PtAgCu2 in R-3m, uniaxial [0001] strain of -1.6% by EAM (force field) -> volume 13.7 Å³/atom
MoCrS4 in P-6m2, +1.2% isotropic strain within the (0001) plane by PBE+D3(BJ) (remark: without LO-TO splitting) -> highest zone-center phonon frequency 493 cm-1
Mn2YNbO6 in Cc by r²SCAN -> density 4.775 g/cm³, mean distance to the nearest neighbour 1.990 Å, lattice constant a 11.92 Å, lattice constant b 7.829 Å, lattice constant c 6.179 Å, β of the conventional cell 110.8 °
3C-germanium carbide, +2% isotropic strain within the (001) plane by GFN1-xTB (tight binding) -> energy relative to the unstrained cell 8.653 meV/atom, mean in-plane stress, positive in tension 5.470 GPa
Ag2HfWS6 in R3 by rev-vdW-DF2 (remark: doubtful: the gap is so narrow that the bands may be inverted) -> mean electron effective mass 0.51 m_e
V3Fe3Sn2 in P-6m2, uniaxial [0001] strain of +1.5% by GGA-PBE -> net magnetic moment 0.72 μB/atom
gamma-CuI in F-43m by PET-OMat-S (machine-learned potential) -> volume 27.8 Å³/atom; vs experiment: volume = 29.08 Å³/atom (diffraction)
Sn2GePb5 in P3m1, uniaxial [0001] strain of +0.75% by GGA-PBEsol -> mean transverse strain -0.272 %
Cu2InGaO4 in P-3m1 by HSEsol -> calculated smallest direct gap 2.954 eV
Al3SbAs2 in P3m1, on the lattice of Ga3SbAs2 by GGA-PBEsol -> elastic constant C33 131.4 GPa, elastic constant C44 30.60 GPa, Poisson's ratio (Hill average) 0.281, longitudinal speed of sound in a polycrystal 5.383 km/s, transverse speed of sound in a polycrystal 2.972 km/s, elastic Debye temperature 338.9 K
CsRbGe2I6 in Pm by LDA -> volume 38.4 Å³/atom
MgZnTe2 in P4/mmm by SevenNet-0 (machine-learned potential) -> shear modulus (Hill average) 23.05 GPa, Young's modulus (Hill average) 61.13 GPa, elastic constant C11 90.42 GPa, elastic constant C12 45.93 GPa, elastic constant C13 41.36 GPa, elastic constant C33 89.65 GPa